MgPb4S3Se2 (R3m, no. 160) by SCAN+rVV10 => mean electron effective mass 0.88 m_e
TaRhCu4 (F-43m) by DFT-r2SCAN => lattice constant a 6.707 Å, density 11.85 g/cm³, mean distance to the nearest neighbour 2.503 Å
LaSH (P-6m2, no. 187), under an applied pressure of 3 GPa by DFT-PBEsol => theoretical band gap 1.8 eV
Sr2UNiO6 (Fm-3m) by DFT-HSE06 (remark: doubtful) => hole mass (harmonic mean over directions) 1.179 m_e
SrNiTeO6 (P312, no. 149) by DFT-PBEsol (remark: doubtful) => static dielectric constant 11
TiMoNiSi3 (Amm2) by DFT-r2SCAN => volume 14 Å³/atom
In2LaPt (Cmcm, no. 63), lattice parameters set to Mg2LaPt values by DFT-PBEsol => theoretical band gap 0.0 eV
YHgPb (P63mc) by HISS => density of states within about 0.2 eV of the Fermi level 0.392 states/eV per atom
Ti5Ru6 (Immm, no. 71), ε_biax = +1% in the (100) plane by DFT-PBEsol => density of states within about 0.4 eV of the Fermi level 0.706 states/eV per atom, energy relative to the unstrained cell 2.551 meV/atom, mean in-plane stress, positive in tension 3.087 GPa
RuPt4Ni3 (I4/mmm, no. 139) by WC => theoretical band gap 0.0 eV
MnRu2Al3 (P4/mmm, no. 123) by DFT-r2SCAN => net magnetic moment 0.6 μB/atom
cubic diamond (carbon) by DFT-r2SCAN => energy relative to the C2/m structure -177.8 meV/atom
Zr4CuZnGa2 (R-3m) by PET-OMat-S (machine-learned potential) => volume 19 Å³/atom
C8H18N2O4 (C2/m), at 4.5 GPa by HSE06+D3(BJ) => volume 7 Å³/atom; vs lab value: C8H18N2O4 (C2/m) at ambient pressure: volume = 8.38 Å³/atom (298 K, diffraction)
Mg3Au2Zn (Cmmm, no. 65) by DFT-PBEsol => volume 17 Å³/atom
W2Ru5 (R-3m, no. 166) by DFT-PBEsol => elastic constant C33 617.2 GPa, elastic constant C44 136.4 GPa, Poisson's ratio (Hill average) 0.292, longitudinal speed of sound in a polycrystal 6.040 km/s, transverse speed of sound in a polycrystal 3.272 km/s, elastic Debye temperature 449.9 K